First-principles data

r2SCAN+rVV10 predicts that R8 silicon has a bulk modulus of 89 GPa. In the lab, it shows a bulk modulus of 108 GPa (Si-XII (r8), pressure derivative fixed at 5, compression).
PET-MAD-S 1.6 (machine-learned potential) gives WS₃ (tungsten trisulfide) [P6/mmm, hexagonal] a bulk modulus of 84 GPa.
SevenNet-l3i5 (machine-learned potential) gives MnVAsBi [P3m1, trigonal] a bulk modulus of 81 GPa.
PET-OMat-S (machine-learned potential) predicts that AlHf₂NbO₈ [Cmm2, orthorhombic] has a bulk modulus of 198 GPa.
MACE-MPA-0 (machine-learned potential) gives InGaAsSb [Pmm2, orthorhombic] a bulk modulus of 47 GPa.
DFT-PBEsol gives Li₂Cu₂SeTe [P4mm, tetragonal] a bulk modulus of 49 GPa.
rigid-ion Morse (force field) predicts that Ca₂SnTiO₆ [Pmm2, orthorhombic] (remark: doubtful) has a bulk modulus of 167 GPa.
MACE-MPA-0 (machine-learned potential) gives Ba2HfRuO6 [Fm-3m] a bulk modulus of 167 GPa.
DFT-PBEsol gives Ti3VC4 [Pm-3m] a bulk modulus of 283 GPa.
optB88-vdW gives TaNiSi [F-43m] a bulk modulus of 185 GPa.
PET-OMAD-S (machine-learned potential) predicts that LiRhAl₂ [Fm-3m, cubic] (using the LiRhGa₂ cell parameters) has a bulk modulus of 115 GPa.
DFT-PBEsol gives Hg₂SSe [P3m1, trigonal] a bulk modulus of 55 GPa.
GFN1-xTB (tight binding) predicts that Co₃RuSi₈ [Pmmm, orthorhombic] has a bulk modulus of 161 GPa.
optB88-vdW predicts that NbP (niobium phosphide) [I4₁md, tetragonal] has a bulk modulus of 184 GPa. When it is measured, the bulk modulus is 207 GPa (synchrotron XRD in a diamond anvil cell).
PBE+SOC gives rock-salt niobium nitride (using the HfN cell parameters) a bulk modulus of 209 GPa. When unstrained NbN (Fm-3m) is measured, the bulk modulus is 292 GPa (single crystal, from measured single-crystal elastic constants).
GFN1-xTB (tight binding) gives Al₄P₂AsSb [R3m, rhombohedral] a bulk modulus of 69 GPa.
PET-OMAD-S (machine-learned potential) predicts that InGa2NAs2 [P3m1] has a bulk modulus of 72 GPa.
DFT-PBE predicts that NaCdP [P6₃mc, hexagonal] has a bulk modulus of 29 GPa.
DFT-PBE gives Li₂CdSiTe₄ [I-4, tetragonal] a bulk modulus of 25 GPa.
MACE-MPA-0 (machine-learned potential) gives LuTiTeO6 [P312] a bulk modulus of 149 GPa.
PET-OMat-S+D3(BJ) (machine-learned potential) gives In2Sb2S3Te3 [Cm] a bulk modulus of 36 GPa.
PET-MAD-S 1.6 (machine-learned potential) predicts that In₂GaP₃ [Imm2, orthorhombic] has a bulk modulus of 69 GPa.
DFT-PBE predicts that HfVN₂ [Pmmn, orthorhombic] has a bulk modulus of 275 GPa.
r2SCAN+rVV10 gives antifluorite Mg2Sn [Fm-3m] a bulk modulus of 47 GPa. As measured, Mg2Sn (Fm-3m) has a bulk modulus of 41.3 GPa (single crystal, from measured single-crystal elastic constants).